At the r2SCAN meta-GGA level, ScNi2Pd4 in Cmmm shows a volume of 14.2 Å^3/atom. At the HSE06 hybrid DFT level, La2CuTi2O8 in Cmmm shows a volume of 11.8 Å^3/atom. According to r2SCAN meta-GGA, Sc₂Ba₂Te₅ in Pnma has a volume of 33.8 Å^3/atom. According to r2SCAN meta-GGA, Mn7Ge2Sb16 in R-3 has a volume of 25.2 Å^3/atom. According to r2SCAN meta-GGA, Pd₁₇La₂ in R3̄m has a volume of 17.1 Å^3/atom. According to r²SCAN+rVV10, CoMg₂Se₃ in Cm has a volume of 20.5 Å^3/atom. According to r²SCAN+rVV10, Pd₅As₃ in Pnma has a volume of 16.0 Å^3/atom. At the r2SCAN meta-GGA level, Pd₂Co₃V in P6̄2m shows a volume of 12.8 Å^3/atom. According to r2SCAN meta-GGA, AlMgH₅ in P2₁/c has a volume of 9.2 Å^3/atom. At the r2SCAN meta-GGA level, Sn₃In₂Si₂ in P1 shows a volume of 28.9 Å^3/atom. According to r²SCAN+rVV10, Pd5Te3 in Ama2 has a volume of 20.4 Å^3/atom. At the r²SCAN+rVV10 level, Zn3NiS5 in P-6m2 shows a volume of 18.2 Å^3/atom. At the r2SCAN meta-GGA level, GaMgYO₄ in P1̄ shows a volume of 12.2 Å^3/atom. At the r2SCAN meta-GGA level, Fe2BP in P21 (no spin) shows a volume of 9.2 Å^3/atom. According to r²SCAN+rVV10, Pd2S in P21212 has a volume of 16.7 Å^3/atom. At the r²SCAN+rVV10 level, AlSbSiO₆ in P312 shows a volume of 9.3 Å^3/atom. According to r2SCAN meta-GGA, Sc₃LaSi₃ in Cmcm has a volume of 21.5 Å^3/atom. According to r²SCAN+rVV10, Pd₃Ru₂Sb₅ in Pnma has a volume of 19.2 Å^3/atom. At the r2SCAN meta-GGA level, Ru₃H in P3̄m1 shows a volume of 10.7 Å^3/atom. According to r²SCAN+U, Mo₁₁MnBa₆Cs₁₂O₄₈ in P1 has a volume of 19.7 Å^3/atom. According to r2SCAN meta-GGA, GaIn₂Mg in Cmcm has a volume of 23.5 Å^3/atom. At the r²SCAN+rVV10 level, CoMgSb₆ in C2/c shows a volume of 25.3 Å^3/atom. At the r²SCAN+U level, MnSi2B2O8 in P-31c shows a volume of 10.0 Å^3/atom. At the r2SCAN meta-GGA level, CrVO4-type aluminium orthophosphate shows a volume of 9.7 Å^3/atom. When AlPO4 (P3121) is measured, the volume is 12.89 Å³/atom (diffraction). At the r²SCAN+rVV10 level, IrScSbTe₅ in P2₁/m shows a volume of 28.6 Å^3/atom. At the r²SCAN+rVV10 level, Ru₂ZrO₇ in C2/c shows a volume of 11.2 Å^3/atom. According to r²SCAN+rVV10, YPSe3 in P-1 has a volume of 25.4 Å^3/atom. According to r²SCAN+rVV10, Ga₂TeSe₂ in Cc has a volume of 26.5 Å^3/atom. Experimentally, Ga2TeSe2 (I41md) has a volume of 28.26 Å³/atom (diffraction). According to r²SCAN+rVV10, WPtSe₄ in P2₁/m has a volume of 21.5 Å^3/atom. At the r²SCAN+rVV10 level, Ga₃BiO₆ in Pbca shows a volume of 11.9 Å^3/atom. According to r²SCAN+U, gamma-Fe2SiO4 in Fd-3m has a volume of 10.0 Å^3/atom. Experiment gives Fe2SiO4 (Fd-3m) a volume of 9.98 Å³/atom (293 K, diffraction). According to r2SCAN meta-GGA, SnHfBaTe₅ in C2/m has a volume of 38.4 Å^3/atom.